ordered AlP<sub>0.5</sub>Sb<sub>0.5</sub> (P3m1), with the lattice vectors of Al<sub>2</sub>AsSb; HSE06; theoretical minimum direct band gap: 0.741 eV
tungsten disulphide (P6<sub>3</sub>/mmc), (0001) plane strained biaxially by +3.6%, remaining dimensions unchanged; MS2; effective mass of electrons: 0.42 m_e
Cu<sub>3</sub>V<sub>2</sub>CoO<sub>6</sub> (C2); PBE+U; unit-cell parameter a: 5.337 Å; unit-cell parameter b: 9.161 Å; c: 6.026 Å; angle between the a and c axes of the conventional cell: 107.0 deg
ordered ZnS<sub>0.2</sub>Te<sub>0.8</sub> (R3m); LDA; formation energy: -0.45 eV/atom
InAlNAs (Pmm2); optB88-vdW; electronic density of states near the Fermi level (within about 0.2 eV): 0.242 states/eV per atom; average electron speed at the Fermi level: 6.614 10⁵ m/s
silver bismuth selenide (P4/mmm); PW91; electronic density of states near the Fermi level (within about 0.2 eV): 0.278 states/eV per atom
Na2TaNbO6 (P4mm); B3LYP; theoretical energy gap: 3.33 eV
ordered Ta<sub>0.5</sub>Nb<sub>0.5</sub>As<sub>0.5</sub>P<sub>0.5</sub> (Imm2), (010) in-plane biaxial strain of -2.4%; PBEsol; electronic density of states near the Fermi level (within about 0.2 eV): 0.159 states/eV per atom; average electron speed at the Fermi level: 3.682 10⁵ m/s; elastic strain energy: 17.07 meV/atom; direction-averaged in-plane stress σ<sub>ip</sub> (positive for tension): -7.063 GPa
AgNa7O4 (R-3m); PBEsol; formation energy: -0.91 eV/atom
ScYN<sub>2</sub> (P4/mmm); PBE; bulk modulus: 174 GPa
tetragonal rubidium tantalate; PBE; softest optical mode frequency at q = 0 (negative if unstable): 76.87 cm-1; mean high-frequency relative permittivity: 5.042; static refractive index n(0) averaged over directions: 2.245; refractive index difference n<sub>e</sub> − n<sub>o</sub>: -0.197
WTiCSi (R3m); PW91 (remark: doubtful: it includes the strain energy of another functional's geometry); formation energy: -0.38 eV/atom
AgCrP2Se6, sheet, +3.6% uniaxial strain in its plane, at right angles to a shortest lattice vector; PBEsol; net magnetic moment μ: 0.30 μB/atom
SrPbTi<sub>2</sub>S<sub>6</sub> (P4/mmm); PBEsol; formation energy: -1.20 eV/atom
ordered AlP<sub>0.2</sub>As<sub>0.4</sub>Sb<sub>0.4</sub> (R3m); LDA; softest optical mode frequency at q = 0 (negative if unstable): 40.32 cm-1
Ti<sub>2</sub>Ta<sub>2</sub>NbNi<sub>5</sub> (P4/mmm); PBE; electronic density of states near the Fermi level (within about 0.2 eV): 1.034 states/eV per atom
ordered Ga<sub>0.5</sub>Al<sub>0.5</sub>P<sub>0.5</sub>Sb<sub>0.5</sub> (P3m1); LDA (remark: doubtful: the gap is so narrow that the bands may be inverted); direction-averaged hole mass m<sub>h</sub> (harmonic mean): 0.164 m_e
Sr<sub>2</sub>TiVO<sub>6</sub> (P4/mmm); PBE; electronic density of states near the Fermi level (within about 0.2 eV): 0.228 states/eV per atom; spin polarisation in the vicinity of the Fermi level: 59.84 %; maximum site-projected spin moment: 0.829 Bohr magnetons
ordered LiIn<sub>0.75</sub>Ga<sub>0.25</sub>Se<sub>2</sub> (R3m); HSE06@PBE; theoretical energy gap: 0.93 eV
RuCo<sub>2</sub>NiSi<sub>8</sub> (P4/mmm), at a pressure of 8 GPa; SevenNet-l3i5 (machine-learned potential); volume: 12.9 A^3/atom
ordered AlP<sub>0.25</sub>As<sub>0.5</sub>Sb<sub>0.25</sub> (Aem2); PBE (remark: doubtful: it includes the strain energy of another functional's geometry); ΔE relative to the Pmm2 configuration: 4.552 meV/atom
InS, sheet; PBE; average nearest-neighbor distance ⟨d<sub>NN</sub>⟩: 2.549 Å; thickness d from the bottommost to the topmost atom: 5.181 Å; unit-cell parameter a: 3.916 Å; average distance from the S site to its 3 nearest neighbors: 2.549 Å
TaNb<sub>6</sub>N<sub>7</sub> (R-3); r2SCAN; unit-cell parameter a: 8.325 Å; c: 7.536 Å; density ρ: 9.213 g/cm3; average nearest-neighbor distance ⟨d<sub>NN</sub>⟩: 2.141 Å; minimum distance from Ta to its nearest neighbors: 2.118 Å; distance from Ta to its farthest first-shell neighbor: 2.118 Å
gallium(II) sulfide, ultrathin sheet; r2SCAN; electron affinity: 3.64 eV
Fe<sub>5</sub>Pd (P-3m1); revTPSS (remark: doubtful: it includes the strain energy of another functional's geometry); formation energy: 0.14 eV/atom
ordered Sc<sub>0.5</sub>In<sub>0.5</sub>N (P-3m1); PET-MAD-S 1.6 (machine-learned potential); volume: 11.9 A^3/atom
RuSTe (Cm); SevenNet-l3i5 (machine-learned potential); formation energy: -0.28 eV/atom
Rb<sub>3</sub>CrF<sub>7</sub> (P4/mbm); PBE+U; volume: 18.6 A^3/atom [expt.: volume = 17.53 Å³/atom (diffraction)]
Hg4PbSiP4 (Amm2), at 1 GPa; PBEsol (remark: doubtful); unit-cell parameter a: 9.526 Å; c: 14.80 Å
Ge2SiC (Pmm2); PBE; unit-cell parameter a: 3.209 Å; unit-cell parameter b: 3.810 Å; c: 5.345 Å; density ρ: 4.709 g/cm3; average nearest-neighbor distance ⟨d<sub>NN</sub>⟩: 2.081 Å; minimum distance from Ge to its nearest neighbors: 2.128 Å
1T-hafnium diselenide, (0001) plane strained biaxially by -4.5%, remaining dimensions unchanged; rev-vdW-DF2; softest optical mode frequency at q = 0 (negative if unstable): 109.8 cm-1
Li<sub>2</sub>NbOsO<sub>6</sub> (R3); LAK; theoretical energy gap: 0.00 eV